Task: estimate the r²SCAN result for MoZrV₂Si₄ (Pmm2).
Answer: near-Fermi-level density of states (DOS, window half-width ≈ 0.2 eV) 0.566 states/eV per atom

Q: What does revPBE give for TiTaSiGe (Cm)?
A: The near-Fermi-level density of states (DOS, window half-width ≈ 0.2 eV) is 0.497 states/eV per atom and the Fermi velocity averaged over the Fermi surface is 4.399 10⁵ m/s.

Q: What does GGA-PBE give for HfV₂O₆ (C222) (-3% biaxial strain in the (100) plane)?
A: The V/N is 20 Å3/atom.

Q: What does GGA-PBE give for delafossite AgNiO₂ (R3̄m) (-1.6% uniaxial strain along [11-20])?
A: The near-Fermi-level density of states (DOS, window half-width ≈ 0.2 eV) is 0.499 states/eV per atom, the Fermi velocity averaged over the Fermi surface is 2.308 10⁵ m/s, the near-E_F spin polarization is 73.29 %, the largest on-site spin moment is 0.714 μ_B, the energy difference ΔE with respect to the unstrained lattice is 0.745 meV per atom and the stress along the uniaxial loading direction (positive for tension) is -1.244 GPa.
In experiments on unstrained AgNiO2 (2H hexagonal, charge-ordered sqrt3 x sqrt3 cell, P6322), the ordered moment is 1.522 μB (for Ni, 4 K, neutron powder diffraction).